crystal	space group	theory	V/N [Å³/atom]	experimental value
PtZnSn intermetallic	F-43m	r²SCAN	19.5	-
zirconium boride ZrB12	Fm-3m	r²SCAN	7.8	volume 7.82 Å³/atom (293 K, diffraction)
titanium vanadium carbide Ti5VC3	C2/m	r²SCAN	12.8	-
Sc5As2S	Pnma	r²SCAN	18.9	-
cesium calcium vanadium oxide Cs2CaV2O7	P2_1/c	r2SCAN+U	18.5	-
lithium vanadium sulfide Li4VS4	Pnma	r2SCAN+rVV10	18.4	-
β′-AgZn	-	r²SCAN	15.5	volume 15.72 Å³/atom (diffraction)
thulium chromium oxide TmCrO4	I4_1/amd	r²SCAN	12.6	volume 12.74 Å³/atom (diffraction)
hafnium zirconium titanium silicide HfZr4TiSi4	P4/m	r²SCAN	18.1	-
ZrAu2 intermetallic	I4/mmm	r²SCAN	18.8	-
palladium platinum silicide PdPtSi2	P2_1/m	r²SCAN	14.9	-
Li4Fe3Cr3Sb2O16	Cm	r²SCAN	10.2	-